DFT results

| crystal | symmetry | case | theory | remark | result | measured |
|---|---|---|---|---|---|---|
| Be2Ti | Fd-3m | at 9 GPa | LAK | - | net moment 0.4 μB/atom | - |
| W2MoO9 | Cmmm, orthorhombic | - | revTPSS | doubtful: it includes the strain energy of another functional's geometry | energy of formation -1.9 eV/atom | - |
| Li4RuIrO6 | C2, monoclinic | - | GGA-PBE | - | largest spin moment on one atom 1.291 μB | - |
| ordered Sn0.5Si0.5O2 | Cmmm, orthorhombic | on the lattice of SnGeO4 | HSE06@PBE | - | calculated band gap 2.6 eV | - |
| cubic perovskite barium titanium oxide | - | - | GGA-PBEsol | - | volume 13 Å³/atom | volume 12.87 Å³/atom (diffraction) |
| TlLuO2 | R-3m | - | GGA-PBE | - | volume 17 Å³/atom | - |
| Ba2CeZrO6 | P4/mmm, tetragonal | +1.2% uniaxial strain along [110] | GGA-PBEsol | - | energy relative to the unstrained cell 1.434 meV/atom; uniaxial stress, positive in tension 2.559 GPa | - |
| HfZrVN3 | P3m1, trigonal | on the lattice of HfZrTiN3 | PBE+D3(BJ) | - | density of states within about 0.2 eV of the Fermi level 0.521 states/eV per atom | - |
| ordered Ge0.5Si0.5O2 | Cm, monoclinic | -1% biaxial strain in the (100) plane | GGA-PBE | doubtful | hole mass (harmonic mean over directions) 4.475 m_e | - |
| Pb3S2Se | P-3m1, trigonal | +1.5% uniaxial strain along [11-20] | WC | doubtful: the gap is so narrow that the bands may be crossed or inverted | calculated smallest direct gap 0.170 eV | - |
| Sc3CdC | Pm-3m, cubic | - | GGA-PBE | - | Poisson's ratio (Hill average) 0.279; longitudinal speed of sound in a polycrystal 5.883 km/s; transverse speed of sound in a polycrystal 3.256 km/s; elastic Debye temperature 404.1 K | - |
| Mn6ZnGeC2 | P4/mmm | +1% uniaxial strain along [001] | LDA | - | net moment 0.7 μB/atom | - |
| hexagonal Mg2Ni | - | -2.4% biaxial strain in the (10-10) plane | PET-OMAD-S (machine-learned potential) | - | volume 16 Å³/atom | unstrained Mg2Ni (P6222): volume 17.25 Å³/atom (diffraction) |
| BaFe2P2 | I4/mmm, tetragonal | -3% biaxial strain in the (100) plane, other dimensions held | GGA-PBE | - | density of states within about 0.2 eV of the Fermi level 0.492 states/eV per atom | - |
| 1T'-molybdenum(IV) telluride | - | - | PBE+D3(BJ) | - | volume 24 Å³/atom | MoTe2 (P63/mmc): volume 24.96 Å³/atom (diffraction) |
| HfSi3O8 | C222, orthorhombic | - | MACE-MPA-0 (machine-learned potential) | - | volume 10 Å³/atom | - |
| hexagonal tungstic oxide | P6/mmm, hexagonal | +1.6% uniaxial strain along [0001] | GGA-PBEsol | - | calculated smallest direct gap 1.363 eV | unstrained WO3 (P21/c): smallest direct gap 3.5 eV (direct optical gap, photoelectrochemical) |
| CoMg3O4 | Pm | - | GGA-PBEsol | - | volume 12 Å³/atom | - |
| Pb2InSbO6 | P4/mmm | - | GGA-PBEsol | - | mean electron mass 0.31 m_e | - |
| NiFe | P-6m2, hexagonal | - | MEAM (force field) | - | volume 11 Å³/atom | NiFe (P4/mmm): volume 11.49 Å³/atom (diffraction) |
| ordered Sc0.5Al0.5N | R-3m, rhombohedral | +1% uniaxial strain along [11-20] | AM05 | - | calculated band gap 0.6 eV | - |
| fcc iridium | - | - | GGA-PBE | - | density 21.99 g/cm³; mean distance to the nearest neighbour 2.738 Å; lattice constant a 3.872 Å; mean distance from the Ir site to its 12 nearest neighbours 2.738 Å | density 22.65 g/cm³ (fcc, 0 K), a = 3.84 Å |
| Ba2ZrTiO6 | P4/mmm, tetragonal | -3% biaxial strain in the (110) plane | rigid-ion Morse (force field) | - | energy relative to the unstrained cell 25.93 meV/atom; mean in-plane stress, positive in tension -10.73 GPa | - |
| K2WCuF6 | Fm-3m, cubic | - | GGA-PBEsol | - | mean electron mass 0.49 m_e | - |
| TiWSi4 | F222, orthorhombic | +0.8% biaxial strain in the (001) plane | GGA-PBE | - | density of states within about 0.2 eV of the Fermi level 0.314 states/eV per atom; energy relative to the unstrained cell 1.495 meV/atom; mean in-plane stress, positive in tension 2.232 GPa | - |
| CdF2 | P3121 | - | PBEsol+D3(BJ) | - | energy relative to the P6222 structure -269.9 meV/atom | - |
| BaSnO2Se | P4/mmm, tetragonal | - | r²SCAN | doubtful | density of states within about 0.2 eV of the Fermi level 0.102 states/eV per atom | - |
| Ni2SiO4 (nickel(II) orthosilicate) | Fd-3m, cubic | -1.2% biaxial strain in the (111) plane | GGA-PBEsol | - | volume 9 Å³/atom | unstrained Ni2SiO4 (Fd-3m): volume 9.30 Å³/atom (293 K, diffraction) |
| cubic cadmium(II) sulfide | F-43m, cubic | +1% uniaxial strain along [001] | GGA-PBEsol | doubtful | static permittivity 10 | unstrained CdS (P63mc): static permittivity 9.02 (300 K, for shear acoustic mode) |
| WMo6 | Fmmm | +2.25% biaxial strain in the (001) plane | GGA-PBE | - | calculated band gap 0.0 eV | - |
| NaAg3Li4S4 | P-43m, cubic | - | LDA | - | energy of formation -0.9 eV/atom | - |
| TaN | P63mc | - | GGA-PBEsol | - | density of states within about 0.2 eV of the Fermi level 0.226 states/eV per atom; mean Fermi velocity 3.135 10⁵ m/s; shear modulus (Hill average) 70.80 GPa; Young's modulus (Hill average) 195.0 GPa; elastic constant C11 330.5 GPa; elastic constant C12 187.2 GPa | TaN (hexagonal): Young's modulus 590 GPa |